Calculated properties

At the DFT (PBE) level, RbFeMo2O8 (P-3m1) shows a lattice constant a of 5.754 Å and a lattice constant c of 7.791 Å. In the lab, it shows a = 5.69, c = 7.48 Å. According to r2SCAN+D4, spinel cadmium chromite (Fd-3m) has a calculated band gap of 2.30 eV. According to r2SCAN meta-GGA, zinc-blende ZnSe has a bulk modulus of 65 GPa. In the lab, it shows a bulk modulus of 61.8 GPa. According to HSEsol, CsCl-type thallium iodide (Pm-3m) has a TO phonon at Γ of 30.1 cm⁻¹. Experimentally, it has a zone-centre TO phonon of 53 cm⁻¹ (CsCl type, infrared absorption). According to r2SCAN+rVV10, corrected for spin-orbit coupling, pyrite-type osmium ditelluride has a formation energy of -0.13 eV/atom. At the r2SCANh level, Lu5Sn3 (P6_3/mcm) shows a formation energy of -0.77 eV/atom. According to BEEF-vdW, LaNiC2 (lanthanum nickel carbide) (Amm2) has a lattice constant a of 3.995 Å, a lattice constant b of 4.585 Å and a lattice constant c of 6.201 Å. In experiments on LaNiC2 (Amm2), a = 3.956, b = 4.563, c = 6.204 Å (on the paper's own axes). According to HSE06+D3, Sr(NO3)2 (Pa-3) has an elastic constant C33 of 47.1 GPa, an elastic constant C44 of 18.4 GPa and an elastic constant C66 of 18.4 GPa. Measurements on it find a C44 of 14.32 GPa (single crystal). At the PBE0 level, GaV4S8 (F-43m) shows a volume of 18.6 Å³/atom. When GaV4S8 (F-43m) is measured, the volume is 17.34 Å³/atom (diffraction). At the revPBE level, EuZn2P2 (P-3m1) shows a volume of 20.4 Å³/atom. According to DFT (PBEsol), rock-salt SrS (Fm-3m) has a calculated band gap of 2.29 eV. When it is measured, the band gap is 4.3 eV (face-centred cubic). According to optB86b-vdW, AlB2-type vanadium diboride has a magnetic moment of 0.00 μB/atom. At the MS2, Reuss's bound, as under hydrostatic pressure level, tetragonal zircon bismuth vanadate (I4_1/amd) shows a bulk modulus of 118 GPa. In experiments on BiVO4 (C2/c), the bulk modulus is 150 GPa. According to r2SCAN meta-GGA, Al2SiO4(OH)2 (Pnma) has a cohesive energy of 5.66 eV per atom. At the r2SCAN+rVV10 level, orthorhombic perovskite samarium scandate shows a bulk modulus of 182 GPa. At the r2SCANh level, cubic yttrium oxide (Ia-3) shows a bulk modulus of 152 GPa. Experiment gives it a bulk modulus of 146 GPa (powder, equation of state).